With r²SCAN, we obtain for V2AlN (P6_3/mmc) a modulus of elasticity in shear of 134 GPa and an elastic modulus (E) of 318 GPa.

Calculations on a He interstitial defect in ordered Hf0.5Ti0.5C (R-3m) with GGA-PBEsol yield a He binding energy (one added atom) of -4.85 eV, a lattice volume expansion due to a single helium interstitial of 6.1 Å^3 and a change in total cell magnetisation on addition of one helium atom of 0.00 Bohr magnetons.

Calculations on CdAl4As4S (Cm) with r²SCAN yield a r2SCAN electronic dielectric constant of 7.72.

With r2SCAN+U, we obtain for CuV2O6 (P-1) a formation enthalpy of -1.99 eV/atom.

With r2SCAN+rVV10, we obtain for Y7Cu3Te12 (P1) a formation enthalpy of -1.34 eV/atom.

With HSE, we obtain for SrGaAsO (P6_3mc) a calculated E_gap of 2.23 eV.

Calculations on the (111) surface plane of Pd3Se4 (Fd-3m) (slab: large) with r²SCAN yield a r2SCAN-calculated adsorption energy E_ads for OOH of 3.81 eV.

Calculations on chalcopyrite MgGeP2 with HSE06+D3 yield a volume per atom of 21.2 Å3/atom.

With the study of a defect (r2SCAN, against HSE06's band edges), we obtain for a Co interstitial defect in SrZn2O3 (Immm) a ΔE_f of the defect at midgap under optimal growth conditions for its formation of 2.14 eV and an interstitial formation energy at mid-gap (elemental reference) of 2.14 eV.

With r2SCAN+rVV10, we obtain for the (01-15) surface plane of ZnAlBiTe (R3m) (remark: may be polar) an E_surf of 0.63 J m⁻².

Calculations on Y5In3 (P6_3/mcm) with r²SCAN yield a volume per atom of 29.4 Å3/atom.

Calculations on AgH7C5O2 (P2_1/c) with r2SCAN+rVV10 yield a calculated E_gap of 2.78 eV.

With derived from HSE06, and from the study of self-trapping (r2SCAN, with the carrier's self-interaction removed), with any spin-orbit correction, we obtain for monoclinic MgWO4 a calculated separation of the self-trapped hole level from the CBM (any SOC correction included in the gap) of 3.04 eV.

With r2SCAN+rVV10, we obtain for Zr4Cd2N (Fd-3m) a K_0 of 133 GPa.

Calculations on SrLaAl3O7 (Cmm2) with HSE yield a calculated direct band gap of 6.29 eV.

Calculations on PbCd7Be8O16 (I-4) with r2SCANh yield a calculated E_gap of 1.70 eV.

Calculations on the (150) surface plane of Ti3CuN (Cmcm) with r²SCAN yield an E_surf of 2.26 J m⁻².

Calculations on the (311) surface plane of spinel CdAl2O4 (Fd-3m) with r²SCAN (remark: may be polar) yield an E_surf of 1.47 J m⁻².

Calculations on Mg7BeGa16Te16Se16 (C2) with HSEsol yield a formation enthalpy of -0.72 eV/atom.

With r²SCAN, we obtain for PaSc3Ru3 (R3m) a formation enthalpy of -0.61 eV/atom.

With r2SCAN+U, we obtain for a neutral missing vanadium atom in Ga2VO4 (P4_122) (under vanadium-rich conditions) a formation energy E_f of 1.13 eV.

Calculations on the (01-12) surface plane of Zr5Tl2C3 (R-3m) with r²SCAN yield an E_surf of 1.77 J m⁻².

Calculations on Li2ZnGeO4 (Pc) with TASK yield a calculated E_gap of 4.97 eV.

With HSE, we obtain for ZnGa2GeN4 (Pmn21) a calculated direct band gap of 3.23 eV. Measurements on ZnGa2GeN4 (alloy, P63mc) find a band gap of 3.02 eV.